C12H12Cu2N2O10 (P-1): calculated and measured properties

Volume. Experiment gives 9.45 Å³/atom (293 K, diffraction). Calculations give 8.78 Å³/atom with r2SCAN+rVV10.